InGaS2 in P-6m2, -3.6% uniaxial strain along [0001], other dimensions held by PBE+D3(BJ) -> theoretical minimum direct energy gap 0.829 eV
AlGaSe2Te in R3m, on the lattice of SbGaSe2Te by PBE+D3(BJ) -> density of states at the Fermi level 0.336 states/eV per atom
BaK2S2 in P-3m1 by PET-OMAD-S+D3(BJ) (machine-learned potential) -> cell volume per atom 30.2 Å3/atom
KLuS2 in R-3m by DFT-PBEsol (remark: without LO-TO splitting) -> highest-frequency Γ mode without LO–TO splitting 283 cm^-1; vs experiment: highest zone-centre phonon = 287 cm⁻¹ (single crystal, 300 K, Raman)
anti-Ruddlesden–Popper Ba$_4$As$_2$O in I4/mmm, +2.4% (100) biaxial strain by PBEsol+D3 -> average electron effective mass 0.21 m_e
Ti$_2$ZnP$_2$Cl$_2$ in Cm by DFT-PBE -> cell volume per atom 20.4 Å3/atom
R8 elemental silicon by DFT-PBE -> cell volume per atom 18.2 Å3/atom; vs experiment: Si (Fd-3m): volume = 20.02 Å³/atom (298 K, diffraction)
GeAsSe, sheet, +3% biaxial strain in its plane by HSE06+D3(BJ) -> theoretical minimum direct energy gap 2.508 eV
HfV3O8 in P2/m by DFT (LDA) -> ΔH$_f$ -3.15 eV/atom
calcium dichloride, freestanding sheet by DFT-PBE -> electron affinity χ 2.53 eV
B2 cobalt monoaluminide in Pm$\bar{3}$m by DFT-PBEsol -> magnetization M 0.00 μ_B/atom
AlBN2 in P-6m2 by PBE+D3(BJ) -> theoretical minimum direct energy gap 1.998 eV
SnSi$_5$C$_6$ in P3m1, [0001] axis strained uniaxially by -2% by DFT-PBE -> average transverse strain 0.234 %
Sc2Ge2Te5 in P-3m1 by PBEsol0 -> theoretical minimum direct energy gap 1.699 eV
SnCdCu$_2$O$_4$ in P$\bar{3}$m1, under an applied pressure of 10 GPa by DFT-PBEsol -> magnetization M 0.06 μ_B/atom
WMoTe4 in P-6m2, +3% biaxial strain in the (0001) plane by GW (G0W0 from PBE) -> theoretical E$_{gap}$ 0.77 eV
ε-cobalt monosilicide, +1.5% (001) biaxial strain by DFT-PBE -> strain energy 5.671 meV atom⁻¹, mean in-plane stress (negative in compression) 5.563 GPa
Li2HfTeO6 in R3 by MACE-MPA-0+D3(BJ) (machine-learned potential) -> incompressibility 128 GPa
aluminum orthoarsenate in I$\bar{4}$, at the lattice parameters of AlPO$_4$ by DFT-PBEsol -> min. optical phonon freq. at Γ (imag. as negative) 146.2 cm^-1, average electronic part of the relative permittivity 2.506, zero-frequency electronic refractive index (directional average) 1.583, birefringence n$_∥$ − n$_⊥$ relative to the optic axis 0.006; vs experiment: unstrained AlAsO4 (trigonal, P3121): refractive index = 1.596 (at 589.6 nm)
ZnCd$_3$Te$_2$Se$_2$ in Cmm2, [010] axis strained uniaxially by +0.75% by Stillinger-Weber (force field) -> cell volume per atom 29.4 Å3/atom
NaSbSTe in Pmm2 by PET-OMAD-S (machine-learned potential) -> ΔH$_f$ -0.44 eV/atom
ordered Hf$_{0.25}$Zr$_{0.75}$Se$_2$ in R$\bar{3}$m by DFT (LDA) (remark: doubtful: it includes the strain energy of another functional's geometry) -> ΔH$_f$ -1.05 eV/atom
RuHfPb$_2$O$_6$ in P4/mmm by DFT-PBE (remark: doubtful) -> mean density of states in a window of roughly ±0.2 eV centred on E$_F$ 0.317 states/eV per atom, spin polarisation near the Fermi level -27.44 %, highest spin magnetic moment among all atomic sites 1.231 μB
Co$_2$CaS$_4$ in Fd$\bar{3}$m by TASK (remark: doubtful) -> hole eff. mass (directional harmonic avg.) 1.763 m_e